Simulation summary

When SnWS₂Se₂ [C2/m] is calculated with r2SCAN+rVV10, the volume is 23.2 Å³ per atom. We ran MACE-MPA-0 (machine-learned potential) on Sc₄IrCu₃ [P4/mmm] and found that its volume is 17.2 Å³ per atom. We ran mBEEF on cubic Laves phase LaFe₂ and found that its volume is 17.4 Å³ per atom. We ran HSE06+D3 on MnO3Cl [Cmc21] (at 2 GPa) and found that its volume is 16.3 Å³ per atom. In the lab, unstrained KPrS2 (R-3m) shows a volume of 27.77 Å³/atom (302 K, diffraction). When KPrS₂ [R3̄m] (biaxial ε∥ = -0.8%, (0001) plane) is calculated with SevenNet-l3i5 (machine-learned potential), the volume is 28.5 Å³ per atom. We ran DFT (PBEsol) on Ca₄Ag₃Ge [R3̄m] ([112̄0] axis strained uniaxially by -0.8%) and found that its volume is 23.6 Å³ per atom. Experimentally, SiO2 (P3221) has a volume of 12.57 Å³/atom (diffraction). We ran non-SCC DFTB (tight binding) on pyrite-type silicon(IV) oxide and found that its volume is 7.0 Å³ per atom. In experiments on CH2ClI (Pna21), the volume is 20.71 Å³/atom (180 K, diffraction). When CH₂ClI [Pna2₁] is calculated with r2SCAN+D3(BJ), the volume is 19.8 Å³ per atom. When GaAl₄BP₆ [Cm] is calculated with GFN1-xTB (tight binding), the volume is 19.9 Å³ per atom. When CaAg6Sb2 [P4/mmm] is calculated with DFT (PBEsol), the volume is 20.7 Å³ per atom. Experimentally, C6H4BrNO3 (P21/c) at ambient pressure has a volume of 12.58 Å³/atom (293 K, diffraction). When C6H4BrNO3 [P21/c] (at 3 GPa) is calculated with r2SCAN+D3(BJ), the volume is 10.1 Å³ per atom. When Mg₃La₄Ge [P4/mmm] (biaxial ε∥ = +1.5%, (110) plane) is calculated with DFT (PBEsol), the volume is 29.3 Å³ per atom.